Computed values

WC predicts that a Mg(311) slab in Fm-3m (8.1 Å thin film) has a DOS within ~0.2 eV of EF of 0.477 states/eV per atom.

PET-MAD-S 1.6 (machine-learned potential) gives Si2GeN4 in Imma a formation enthalpy of -0.74 eV atom⁻¹.

r²SCAN gives gamma-CuI in F-43m a volume per atom of 27.3 Å³/atom. In experiments on it, the volume is 27.74 Å³/atom (diffraction).

GGA-PBEsol gives an In4GaAs2Sb3(11-20) slab in R3m (4.4 Å thin film) an IP of 4.93 eV.

r2SCAN+rVV10 gives MoWCr2Si8 in P-1 a formation enthalpy of -0.33 eV atom⁻¹.

GGA-PBEsol gives the (001) surface of C54 TiSi2 in Fddd (10.6 Å film) an E_vac − EF of 3.75 eV. As measured, TiSi2 (Fddd) has a work function of 3.95 eV.

r²SCAN gives the (010) surface of WCrGe2Si2 in Amm2 (4.6 Å film) (remark: doubtful) an E_vac − EF of 4.49 eV.

GGA-PBEsol gives a Cu-for-Mn substitution (CuMn) in MnFe2Al in I4/mmm (on 1 of 8 sublattice sites) a cell length a of 3.963 Å, a lattice parameter c of 5.595 Å, an average nearest-neighbor distance at the 8-coordinate dopant site of 2.446 Å and a ΔV/V (per-atom volumes) of 0.288 %.